compound	space group	case	theory	remark	result	measured
MoCoSi	P-62m	+1.5% uniaxial strain along [11-20], other dimensions held	PBE	-	density of states within about 0.2 eV of the Fermi energy 1.123 states/eV per atom; elastic strain energy 3.196 meV atom⁻¹; uniaxial stress (+ tensile, − compressive) 5.490 GPa	-
θ-aluminum(III) oxide	C2/m	[010] axis strained uniaxially by -0.5%	PBE	without LO-TO splitting	highest optical phonon frequency at Γ 805 1/cm	unstrained Al2O3 (corundum, R-3c): highest zone-centre phonon = 751 cm⁻¹ (ceramic, Raman backscattering)
magnesium aluminium oxide	Imma	lattice parameters set to MgGa2O4 values	vdW-DF	-	calculated smallest direct gap 3.574 eV	-
Sn2Ag5Pd	Pmm2	biaxial ε_∥ = +3%, (100) plane	LAK	doubtful	density of states within about 0.2 eV of the Fermi energy 0.269 states/eV per atom	-
Pb2Ca	P6_3/mmc	lattice parameters set to CaIn2 values	PBEsol	-	density of states within about 0.4 eV of the Fermi energy 0.463 states/eV per atom; maximum zone-centre phonon frequency ω_max of the modelled cell 184.5 1/cm	-
potassium iodide	Cmcm	-	PET-MAD-S 1.6 (machine-learned potential)	-	volume 42 Å³ per atom	KI (Fm-3m): volume = 44.09 Å³/atom (diffraction)
Cr2ScCuSe6	R3	-	SevenNet-0 (machine-learned potential)	-	lowest zone-center optical phonon frequency (negative if imaginary) 40.67 1/cm	-
Ge3Si3N8	Cc	biaxial ε_∥ = +2.4%, (001) plane	PBE	doubtful	m_h* (harmonic average over directions) 1.294 m₀	-
ReVTa	Imma	[001] axis strained uniaxially by -1%	PBEsol	-	longest Re bond length in the first coordination shell 2.582 Å; mean ε_trans 0.394 %	-
NbMnCo3Cu3	P-4m2	-	BLYP	-	magnetic moment per atom 0.6 μ_B/atom	-
SmO	Fm-3m	at 12 GPa	LAK	-	volume 15 Å³ per atom	SmO (Fm-3m) at ambient pressure: volume = 15.52 Å³/atom (diffraction)
osmium diantimonide	Pnnm	[100] axis strained uniaxially by -2%	PET-OMat-S (machine-learned potential)	-	volume 22 Å³ per atom	unstrained OsSb2 (Pnnm): volume = 21.24 Å³/atom (298 K, diffraction)
CdSiSe2	P-6m2	ε = -3% along [0001], all other strain components zero	rev-vdW-DF2	doubtful	density of states within about 0.2 eV of the Fermi energy 0.261 states/eV per atom; elastic strain energy 6.845 meV atom⁻¹	-
Sn3GeSi2N8	Pm	under biaxial strain of +1.5% in the (100) plane, other dimensions fixed	r2SCAN	doubtful	m_h* (harmonic average over directions) 1.759 m₀	-
PbGeMoO6	P312	-	GW (G₀W₀@PBE)	-	calculated E_g 2.1 eV	-
LaWN3	R3c	-	PET-OMat-S (machine-learned potential)	-	formation energy from the elements -1.1 eV/atom	-
Pt2PdNiGe4	Pm	-	vdW-DF-cx	-	density of states within about 0.2 eV of the Fermi energy 0.311 states/eV per atom	-
Ni2ThP2	P4/nmm	biaxial ε_∥ = +2.25%, (100) plane	r2SCAN	-	lattice parameter c 9.158 Å; crystallographic density D_x 8.845 g/cm3; mean distance to the closest neighbouring atom 2.441 Å; shortest bond length from P to its first coordination sphere 2.265 Å; longest P bond length in the first coordination shell 2.405 Å; (100) out-of-plane strain -2.196 %	unstrained Ni2ThP2 (P4/nmm): a = 4.085, c = 9.08 Å (Guinier X-ray powder diffraction)
rock-salt rubidium fluoride	-	-	r2SCAN	-	formation energy from the elements -2.9 eV/atom	formation enthalpy = -549.3 kJ/mol (298 K)
GaSrGeH	P3m1	biaxial ε_∥ = +2%, (10-10) plane	PBE	-	volume 20 Å³ per atom	-
Ta3AlC2	P63/mmc	+2% biaxial strain in the (0001) plane	PBEsol	-	(0001) out-of-plane strain -1.488 %	-
ZnCdSSe	Pmm2	biaxial ε_∥ = -0.8%, (001) plane	PBE	-	m_h* (harmonic average over directions) 0.238 m₀; elastic strain energy 0.737 meV atom⁻¹; direction-averaged in-plane stress σ_ip (positive for tension) -0.488 GPa	-
BiSb3Se6	R3m	under biaxial strain of -4.5% in the (0001) plane, other dimensions fixed	PET-OMat-S+D3(BJ) (machine-learned potential)	-	elastic strain energy 37.53 meV atom⁻¹; direction-averaged in-plane stress σ_ip (positive for tension) -5.403 GPa	-
Al5P2As2Sb	R3m	-	PBEsol	-	formation energy from the elements -0.4 eV/atom	-
LiRbS2	P3m1	-	LDA	doubtful: it includes the strain energy of another functional's geometry	formation energy from the elements -1.0 eV/atom	-
WZrNbN3	I4mm	-	optB88-vdW	-	calculated E_g 0.0 eV	-
Zr2LaNaO6	P4/mmm	at 8 GPa	MACE-MPA-0 (machine-learned potential)	-	volume 14 Å³ per atom	-
zinc manganese oxide	Imma	-	PBE	-	magnetic moment per atom 0.3 μ_B/atom	-
CdSnSe2	P4mm	-	PBE	doubtful: it includes the strain energy of another functional's geometry	formation energy from the elements -0.2 eV/atom	-
Ru2CrTiN4	P3m1	at 2.5 GPa	WC	-	density of states within about 0.2 eV of the Fermi energy 0.643 states/eV per atom	-
silver copper selenide	Cmcm	-	mBJ	-	conduction-band effective mass 1.39 m₀	-
Ga2InP3	P3m1	[0001] axis strained uniaxially by -2%	PBEsol	-	mean ε_trans 0.451 %	-